Task: estimate the PBEsol result for C1 N1 Ti2 V2 in Pm, No. 6 (remark: doubtful: it relaxed to a cell whose proportions differ from the given one's by over 8%).
Answer: density of states within about 0.2 eV of the Fermi level 0.567 states/eV per atom, shear modulus (Hill average) 108.4 GPa, Young's modulus (Hill average) 279.6 GPa, Drude plasma energy (mean over directions) 2.770 eV, resistivity times mean free path, ρλ (mean over directions) 16.49 10⁻¹⁶ Ω m² and Poisson's ratio (Hill average) 0.289

Task: estimate the MACE-MPA-0 (machine-learned potential) result for Lu5 O12 Sc1 Ta1 in P1, No. 1.
Answer: volume 12.7 Å³/atom

Task: estimate the B3LYP result for ScSb3SeTe5 in R3m.
Answer: computed smallest direct gap 0.847 eV

Q: What does optB88-vdW give for Pt1 Se6 Sn1 Ti1 in P3m1, No. 156?
A: The density of states within about 0.2 eV of the Fermi level is 0.245 states/eV per atom.

Q: What does r2SCAN+D3(BJ) give for Hf1 S6 Ti1 Zr1 in Cm, No. 8 (+1.2% [010] uniaxial strain)?
A: The energy relative to the unstrained cell is 1.333 meV/atom and the uniaxial stress, positive in tension is 1.651 GPa.

Task: estimate the r2SCAN+D3(BJ) result for O6 Se2 Si1 in P21/c, No. 14.
Answer: static dielectric constant 7.1

Task: estimate the PET-OMAD-S (machine-learned potential) result for chalcopyrite AgAlSe2 in I-42d (+2% uniaxial strain along [100]).
Answer: volume 24.1 Å³/atom
When unstrained AgAlSe2 (I-42d) is measured, the volume is 23.83 Å³/atom (diffraction).

Q: What does HSE06 give for ordered Ba0.8Ca0.2Te in I4/mmm, No. 139 ((110)-plane biaxial strain: +2.4%) (remark: without LO-TO splitting)?
A: The highest zone-center phonon frequency is 150 cm-1.

Q: What does r2SCAN+D3(BJ) give for Bi3S3O2 in I4/mmm?
A: The lattice constant a is 3.933 Å, the lattice constant c is 42.43 Å, the density is 7.642 g/cm³ and the mean distance to the nearest neighbour is 2.401 Å.
Experimentally, it has a = 3.967, c = 41.285 Å (diffraction).

Task: estimate the HSE06 result for Au1 Cu1 In4 in P4/mmm, No. 123 ((110)-plane biaxial strain: +0.5%).
Answer: computed band gap 0.00 eV

Q: What does PBEsol give for Al2 As2 In3 P3 in R3m, No. 160 (remark: doubtful)?
A: The static dielectric constant is 13.4.

Task: estimate the r2SCAN-L result for CaCuSn in P4/nmm.
Answer: density of states within about 0.2 eV of the Fermi level 0.532 states/eV per atom

Q: What does PBEsol give for Ti3Ru4Ir in R-3m?
A: The formation energy is -0.45 eV/atom.

Q: What does HSE06 give for As1 Cu1 Ga1 Pd4 in P4/mmm, No. 123 (remark: doubtful)?
A: The density of states within about 0.2 eV of the Fermi level is 0.379 states/eV per atom.

Q: What does HSE06 give for K1 Mg1 Na1 Te2 in I-4m2, No. 119?
A: The formation energy is -1.05 eV/atom.

Task: estimate the PBEsol result for Ba1 F1 Na1 S1 in P4/nmm, No. 129 (+2.4% [001] uniaxial strain).
Answer: volume 22.1 Å³/atom

Q: What does HSE12s give for MnFe2Ni in I4/mmm?
A: The computed band gap is 0.00 eV.

Task: estimate the BLYP result for Ba1 O7 Si2 Zr1 in C2, No. 5.
Answer: mean electronic relative permittivity 3.433 and long-wavelength refractive index (mean over directions) 1.853

Task: estimate the PET-OMat-S (machine-learned potential) result for Cd2ZnSe3 in Imm2.
Answer: lowest optical phonon at the zone centre (negative if imaginary) 43.78 cm⁻¹, mean lattice thermal conductivity at 300 K 5.625 W/(m K) and mean lattice thermal conductivity at 300 K with a single isotope of each element 5.728 W/(m K)
As measured, Cd2ZnSe3 (alloy, P63mc) has a thermal conductivity of 2.449 W/(m K) (295 K, photopyroelectric diffusivity and effusivity).

Q: What does HSE06 give for C1 V1 in Cmcm, No. 63 (in the VB lattice) (remark: without LO-TO splitting)?
A: The highest zone-center phonon frequency is 513 cm-1.

Q: What does r2SCAN+D3(BJ)-ATM give for Cd1 F2 H2 O2 Zn1 in Pm, No. 6?
A: The lowest optical phonon at the zone centre (negative if imaginary) is 76.47 cm⁻¹, the mean electronic relative permittivity is 2.887 and the long-wavelength refractive index (mean over directions) is 1.699.

Task: estimate the PBEsol result for CdSiP2 chalcopyrite (+2.4% [110] uniaxial strain) (remark: doubtful).
Answer: static dielectric constant 13.6

Q: What does r2SCAN give for B5 C1 Zr6 in P4/mmm, No. 123?
A: The density is 5.859 g/cm³, the mean distance to the nearest neighbour is 2.404 Å, the lattice constant a is 3.449 Å, the lattice constant c is 14.61 Å and the mean distance from the B site to its 6 nearest neighbours is 2.445 Å.

Q: What does BLYP give for W2N in P63/mmc (-0.8% biaxial strain in the (0001) plane)?
A: The density of states within about 0.2 eV of the Fermi level is 0.655 states/eV per atom, the energy relative to the unstrained cell is 3.248 meV/atom and the mean in-plane stress, positive in tension is -5.176 GPa.